We ran HSE12 on AuAgMo16 (C2/m) ([100] axis strained uniaxially by -0.8%) and found that its calculated band-gap energy is 0.00 eV.
We ran HSE on Cr3Ni (Cmmm) and found that its calculated band-gap energy is 0.00 eV.
When TiSTe (P3m1) (fixed HfSTe cell) is calculated with MS-PBEl, the calculated band-gap energy is 0.18 eV.
When Bi6OsO12 (R-3) (pressurized to 8 GPa) is calculated with GGA-PBEsol, the calculated band-gap energy is 0.00 eV.
When wurtz-stannite ZnCu2SiS4 is calculated with DD-r2SCANH, the calculated band-gap energy is 2.79 eV. In experiments on it, the band gap is 3.25 eV (orthorhombic, wurtzite-derived).
When PuCs2O2F4 (C2/m) is calculated with r²SCAN, the calculated band-gap energy is 1.59 eV.
We ran GGA-PBEsol on Mg2Be4Se3Te3 (P3m1) and found that its calculated band-gap energy is 1.03 eV.
We ran sX-LDA on ZnMg3CsNAs2 (Pmm2) and found that its calculated band-gap energy is 0.25 eV.
When C6H8Al2O4 (P-1) ([001] axis strained uniaxially by +2%) is calculated with GW (G₀W₀@HSE06), the calculated band-gap energy is 5.20 eV.
We ran r²SCAN on Au4W (I4/m) ([100] axis strained uniaxially by +2%) and found that its calculated band-gap energy is 0.00 eV.
When Mn6ZnSnN2 (P4/mmm) is calculated with HSE, the calculated band-gap energy is 0.00 eV.
We ran vdW-DF3-opt2 on Re2TiS4Se2 (P3m1) and found that its calculated band-gap energy is 0.00 eV.
We ran v2-sregTM on C14H18Au2Cl4N2 (C2/m) and found that its calculated band-gap energy is 1.65 eV.
When TiCr5Al2 (P-4m2) (on the lattice of TiCr5Ga2) is calculated with GGA-PBEsol, the calculated band-gap energy is 0.00 eV.
We ran DFT-LDA on Zr6RuRh (I4/mmm) and found that its calculated band-gap energy is 0.00 eV.
We ran SCAN on BiHfSr2O6 (P21/c) and found that its calculated band-gap energy is 0.00 eV.
We ran HSE on Co3PdSiGe3 (Cm) (ε_biax = -1.6% in the (100) plane) and found that its calculated band-gap energy is 0.00 eV.
We ran r2SCAN+D3(BJ) on Ni3Nb2S8 (P-3m1) (remark: not the ground state) and found that its calculated band-gap energy is 0.28 eV.
We ran HSE on CrZrSi4C6 (Pmm2) and found that its calculated band-gap energy is 0.00 eV.
When SnMg2O4 (C2/m) ([100] axis strained uniaxially by +1.5%) is calculated with GGA-PBEsol, the calculated band-gap energy is 2.36 eV.
We ran EV93 on In3Ru (P42/mnm) (biaxially strained by +1.5% in the (110) plane, cell otherwise fixed) and found that its calculated band-gap energy is 0.34 eV.
We ran r²SCAN on 1T-PdS2 (P-3m1) and found that its calculated band-gap energy is 0.00 eV. As measured, PdS2 (Pbca) has a band gap of 0.7 eV.
We ran GW (G₀W₀@r2SCAN) on C8H18N2O4 (C2/m) and found that its calculated band-gap energy is 8.26 eV.
When Ga2CaSr2P4 (P1) is calculated with r²SCAN, the calculated band-gap energy is 1.40 eV.